Simulation summary

Q: What does PET-MAD-S 1.6 (machine-learned potential) give for monoclinic BaAgBiTe3 in P21/m (remark: without LO-TO splitting)?
A: The highest Γ-point phonon frequency is 123 1/cm.

Task: estimate the DFT-PBEsol result for orthorhombic EuPtAl2 in Cmcm.
Answer: polycrystalline longitudinal elastic wave velocity v_l 3.819 km/s, polycrystalline transverse sound velocity 2.174 km/s and Debye temperature derived from elastic moduli 265.0 K

Task: estimate the MACE-MPA-0 (machine-learned potential) result for tetragonal WCo8 in I4/mmm.
Answer: B_0 219 GPa

Task: estimate the DFT-PBEsol result for tetragonal LaAg2Si2 in I4/mmm.
Answer: cell volume per atom 19.1 Å³/atom
Experiment gives it a volume of 19.63 Å³/atom (diffraction).

Q: What does HSE12 give for orthorhombic Mn3NP in Cmcm (ferromagnetic (100) sheets with alternating magnetization)?
A: The electronic DOS in a window of about ±0.4 eV centered on the Fermi energy is 0.147 states/eV per atom, the highest spin magnetic moment among all atomic sites is 4.221 μ_B and the E − E_FM (FM-initialized reference) is -349.9 meV per Mn atom.

Q: What does DFT-PBEsol give for YAuO3 in R-3c?
A: The cell volume per atom is 12.7 Å³/atom.

Task: estimate the MACE-MPA-0 (machine-learned potential) result for rhombohedral Fe4CoAl2 in R-3m (remark: without LO-TO splitting).
Answer: highest Γ-point phonon frequency 314 1/cm

Q: What does DFT-r2SCAN give for monoclinic Ga6AlN2Sb5 in Cm?
A: The density is 5.619 g/cm^3, the ⟨d_NN⟩ is 2.329 Å, the lattice constant a is 13.09 Å, the b is 4.075 Å, the c is 12.04 Å and the lattice angle β of the conventional cell is 94.82 deg.

Q: What does PET-OMAD-S (machine-learned potential) give for cubic trilithium arsenate in P-43n (+3% biaxial strain parallel to (001))?
A: The cell volume per atom is 10.8 Å³/atom.

Q: What does r2SCAN+rVV10 give for C2H5N3O3 in Cc (at 1 GPa)?
A: The cell volume per atom is 7.6 Å³/atom.
Measurements on C2H5N3O3 (Cc) at ambient pressure find a volume of 8.42 Å³/atom (77 K, diffraction).

Q: What does PET-OMat-S (machine-learned potential) give for tetragonal Ni4AuAl3 in P4/mmm?
A: The elastic constant C44 is 101.1 GPa, the ν_VRH is 0.340, the polycrystalline longitudinal elastic wave velocity v_l is 5.325 km/s, the polycrystalline transverse sound velocity is 2.623 km/s and the Debye temperature derived from elastic moduli is 377.2 K.

Task: estimate the DFT-PBEsol result for tetragonal arsenic(III) oxide in P-421c.
Answer: electron effective mass 0.63 m₀

Task: estimate the DFT-HSE06 result for monoclinic FePS4 in C2/m (using the FePSe4 cell parameters).
Answer: highest spin magnetic moment among all atomic sites 1.349 μ_B

Q: What does BLYP give for tetragonal CsNaOsO4 in I-4?
A: The electron effective mass is 3.92 m₀.

Q: What does DFT-PBEsol give for Hf3ZrSb2As2 in P-3m1 (P-3m1 order with 20% unlike pairs)?
A: The enthalpy of formation is -0.90 eV/atom.

Task: estimate the r2SCAN+D3(BJ) result for ZrSeTe in C2/m.
Answer: electronic DOS in a window of about ±0.2 eV centered on the Fermi energy 0.080 states/eV per atom

Q: What does r2SCAN+D3(BJ) give for triclinic C6H8N10O10 in P-1 (pressurized to 3 GPa)?
A: The calculated VBM–CBM gap is 2.41 eV.

Task: estimate the r2SCAN+SOC result for orthorhombic La4GeSi3 in Pmm2.
Answer: electronic DOS in a window of about ±0.2 eV centered on the Fermi energy 0.853 states/eV per atom

Task: estimate the DFT-PBEsol result for tetragonal Sr2HfO4 in I4/mmm (pressurized to 15 GPa).
Answer: B_0 196 GPa

Q: What does DFT-r2SCAN give for rhombohedral Sr3Rh7Cu2 in R-3m (pressurized to 2.5 GPa)?
A: The cell volume per atom is 17.4 Å³/atom.

Q: What does DD-r2SCANH+SOC give for ScInS2 in P63/mmc (-1% biaxial strain in the (10-10) plane)?
A: The calculated VBM–CBM gap is 1.01 eV.

Q: What does DFT-PBEsol give for rhombohedral Li2TaNbO6 in R3?
A: The calculated VBM–CBM gap is 3.54 eV.

Q: What does DFT (LDA) give for MoNiAg2Al6 in Amm2?
A: The electronic DOS in a window of about ±0.2 eV centered on the Fermi energy is 0.339 states/eV per atom.

Task: estimate the rigid-ion Morse (force field) result for rhombohedral zinc metatitanate in R-3 (R-3-type order, 38% pairs of dissimilar atoms).
Answer: total energy with respect to the R-3 configuration with 25% unlike-atom pairs 52.81 meV atom⁻¹

Q: What does PBEsol+DMFT give for rhombohedral NbPtS2Se2 in R3m (pressurized to 3 GPa)?
A: The calculated VBM–CBM gap is 0.00 eV.

Q: What does rev-vdW-DF2 give for monoclinic HfSnPt2Se8 in C2/m?
A: The electronic DOS in a window of about ±0.4 eV centered on the Fermi energy is 0.243 states/eV per atom.

Task: estimate the TM result for hexagonal V2CrB6 in P6/mmm.
Answer: cell volume per atom 7.7 Å³/atom

Task: estimate the DFT-PBEsol result for monoclinic As3Te2S2 in C2/m.
Answer: enthalpy of formation 0.05 eV/atom

Task: estimate the PET-MAD-S 1.6 (machine-learned potential) result for rhombohedral Ge4SSe2Te in R3m (remark: without LO-TO splitting).
Answer: highest Γ-point phonon frequency 253 1/cm

Task: estimate the r2SCAN+D3(BJ) result for trigonal TiPtSe2Te2 in P3m1 (-3% strain applied along the [1-100] axis).
Answer: electronic DOS in a window of about ±0.2 eV centered on the Fermi energy 0.255 states/eV per atom, strain energy per atom 6.505 meV atom⁻¹ and stress along the uniaxial loading direction (positive for tension) -2.768 GPa

Task: estimate the BEEF-vdW result for purple gold (AuAl2) (-2% biaxial strain parallel to (111)).
Answer: electronic DOS in a window of about ±0.2 eV centered on the Fermi energy 0.301 states/eV per atom, average v_F 10.63 10⁵ m/s, strain energy per atom 6.607 meV atom⁻¹ and average of the two in-plane principal stresses (tension taken as positive) -3.196 GPa

Q: What does DFT-PBEsol give for trigonal Au2Cu7Sn3 in P3m1?
A: The cell volume per atom is 15.9 Å³/atom.